Simulation summary

AlGaInN₃ in Cm, No. 8, +1% uniaxial strain parallel to [100]; DFT (PBE) (remark: doubtful); hole mass (harmonic mean over directions): 0.455 m_e
IrMn₃ in P6₃/mmc, No. 194, biaxial ε_∥ = +0.8%, (10-10) plane; DFT (PBE); volume: 11.8 Å³ per atom
As₂KMnRu in I-4m2, No. 119; PET-OMat-S (machine-learned potential) (remark: without LO-TO splitting); top optical phonon: 268 cm⁻¹
Bi₅Sb₃Se₁₂ in Pm, No. 6; HSE06@PBE; calculated smallest direct gap: 1.471 eV
R8 germanium; r2SCAN meta-GGA (remark: doubtful: the average over energy may be far from the value at the Fermi level itself, and can even change the other way); density of states within about 0.2 eV of the Fermi level: 0.093 states/eV per atom
Ge₂Hf₃O₁₂Si in P2, No. 3; DFT (PBE); volume: 19.8 Å³ per atom
GeO₇SnY₂ in Cm, No. 8, biaxial ε_∥ = -2.25%, (010) plane; DFT (PBE); volume: 15.0 Å³ per atom
O₉Pb₃SnTi₂ in Pm, No. 6; PBE0; calculated band gap: 3.86 eV
rhombohedral GeSe in R3m, +1% biaxial strain in the (0001) plane; DFT (PBEsol); volume: 22.0 Å³ per atom [experiment: unstrained GeSe (Pnma): volume = 22.91 Å³/atom (diffraction)]
CN₃Zr₄ in Pm-3m, No. 221; DFT (PBEsol); volume: 12.0 Å³ per atom
CdMnO₆Ti₂ in R-3, No. 148, R-3 ordered phase, 0% dissimilar pairs; SevenNet-l3i5 (machine-learned potential) (remark: not the ground state); volume: 11.8 Å³ per atom
GaSb (gallium(III) antimonide), two-dimensional crystal; DFT (PBE); energy of formation: 0.06 eV per atom
CHfSiTa in R3m, No. 160; r2SCAN meta-GGA; density: 11.29 g/cm³; mean distance to the nearest neighbour: 2.342 Å; lattice constant a: 3.207 Å; lattice constant c: 19.80 Å; mean distance from the Hf site to its 3 nearest neighbours: 2.247 Å
Se₄SnZr in Imma, No. 74, biaxial ε_∥ = +2%, (100) plane; DFT (PBE); density of states within about 0.4 eV of the Fermi level: 0.303 states/eV per atom; energy relative to the unstrained cell: 3.762 meV/atom; mean in-plane stress, positive in tension: 1.034 GPa
ordered W₀.₇₅Mo₀.₂₅O₃ in Amm2, No. 38, +1.2% uniaxial strain parallel to [010]; r2SCAN meta-GGA; volume: 14.1 Å³ per atom
S₅TaV in Pm, No. 6; DFT-LDA; energy of formation: -0.66 eV per atom
N₅NbTi₄ in I4/m, No. 87, biaxial ε_∥ = +1.5%, (001) plane; r2SCAN meta-GGA; density of states within about 0.2 eV of the Fermi level: 0.376 states/eV per atom; energy relative to the unstrained cell: 8.384 meV/atom; mean in-plane stress, positive in tension: 9.224 GPa
ordered LuTa₀.₅Nb₀.₅O₄ in C2, No. 5; r2SCAN meta-GGA; mean distance from the Lu site to its 8 nearest neighbours: 2.323 Å
CoFe in P-6m2, No. 187; DFT (PBE) (remark: not the ground state); volume: 11.3 Å³ per atom [experiment: CoFe (Pm-3m): volume = 11.66 Å³/atom (diffraction)]
ordered Ge₁.₅Si₁.₅N₄ in R-3m, No. 166; PBE+D3(BJ); mean electron mass: 0.37 electron masses
ReSSe, two-dimensional crystal, constrained to the WSSe lattice; DFT (PBE); density of states within about 0.2 eV of the Fermi level: 1.238 states/eV per atom
wurtzite CdSe in P63mc, +1.2% biaxial strain in the (0001) plane; r2SCAN meta-GGA; volume: 29.3 Å³ per atom [experiment: unstrained CdSe (P63mc): volume = 28.05 Å³/atom (diffraction)]
ordered Ga₀.₅In₀.₅P₀.₅Sb₀.₅ in Pmm2, No. 25, biaxial ε_∥ = -2%, (001) plane; DFT (PBE); lowest optical phonon at the zone centre (negative if imaginary): 50.26 cm⁻¹
Pt₃SSe₄Te in Cm, No. 8; rev-vdW-DF2; volume: 21.3 Å³ per atom